First-principles data

Q: What does PBE give for orthorhombic PdAuSn8(100) (C222, no. 21) (6.6 Å thick film)?
A: The γ_surf is 0.39 J/m^2.

Task: estimate the PBE result for orthorhombic CoNi3Al4 (Fmmm, no. 69).
Answer: a-axis length 5.747 Å, lattice parameter b 8.169 Å and unit-cell parameter c 16.36 Å

Q: What does LDA give for a neutral interstitial fluorine atom (F_i) in rhombohedral germanium (Ge) (R-3m, no. 166) ((111) biaxial strain ε = +2%, 32-atom cell, relative to the pure elements) (remark: doubtful: it includes the strain energy of another functional's geometry)?
A: The defect formation enthalpy ΔHf is -2.53 eV.

Task: estimate the PBE result for Sn3Si15Ge16Sb2 (Cm) (middle pair).
Answer: shortest Sb···Sb pair distance d_min 5.475 Å

Task: estimate the MACE-MPA-0 (machine-learned potential) result for a neutral vacancy on the carbon sublattice (VC) (next to 5 Ta and 1 Zr) in monoclinic ZrTa4C5 (C2/m, no. 12) (30-atom supercell, elemental reference states).
Answer: defect formation enthalpy ΔHf 0.65 eV

Q: What does MACE-MPA-0 (machine-learned potential) give for rhombohedral La4Hf3O12 (R-3, no. 148)?
A: The formation energy per atom is -3.69 eV/atom.

Q: What does HSE06 give for monoclinic ordered Mg0.375Zn0.625O (Cm, no. 8)?
A: The calculated widest DOS gap near the Fermi level EF is 3.334 eV and the calculated gap between the highest occupied and lowest unoccupied levels is 3.334 eV.

Q: What does HSEsol give for a sheet of Sc3SbTe6 (remark: doubtful: it includes the strain energy of another functional's geometry)?
A: The E_mix (reference: Sc2Te3 and Sb2Te3 sheets of the same type) is -9.678 meV/atom.

Experimentally, bulk ZnSnO3 (R-3) has a band gap of 3.7 eV (powder, optical absorption).
Task: estimate the r²SCAN result for the (001) surface of ZnSnO3 (C2/m) (7.6 Å film).
Answer: calculated lowest direct bandgap 2.132 eV

Task: estimate the LDA result for InGaCdO4 (Cm).
Answer: volume 12.6 A^3/atom

Task: estimate the PBE result for Au substituting for Ni in NiAgCu2Al2 (P4mm) (1 in 4).
Answer: density of electronic states g(E) within roughly 0.4 eV on either side of the Fermi level 0.291 states/eV per atom

Q: What does HSE06 give for rhombohedral GeSb2SeTe3 (R3m, no. 160)?
A: The calculated lowest direct bandgap is 0.648 eV.

Q: What does PBEsol give for vanadium replacing titanium in rhombohedral barium titanate (biaxial ε∥ = +1% on (0001), doping level 1/7)?
A: The a-axis length is 5.706 Å, the unit-cell parameter c is 6.890 Å, the average distance from the dopant site to its 3 nearest neighbors is 1.857 Å and the volumetric strain based on volume per atom is -0.473 %.

Q: What does r²SCAN give for trigonal Si2CGe(11-20) (P3m1, no. 156) (8.7 Å thick film)?
A: The E_vac − E_CBM is 4.42 eV.

Task: estimate the LDA result for Sc2YInO6 (R3).
Answer: relative permittivity εr (electronic contribution, averaged over directions) 4.671, zero-frequency electronic refractive index (directional average) 2.161 and optical birefringence (extraordinary minus ordinary) -0.083

Task: estimate the rev-vdW-DF2 result for antimony replacing germanium (SbGe) (site 1 of 4) in monoclinic ordered GeS0.25Se0.75 (Pm, no. 6) (x_Sb = 6.25%).
Answer: a-axis length 4.354 Å, lattice parameter b 3.822 Å, unit-cell parameter c 10.97 Å and average distance from the dopant site to its 3 nearest neighbors 2.675 Å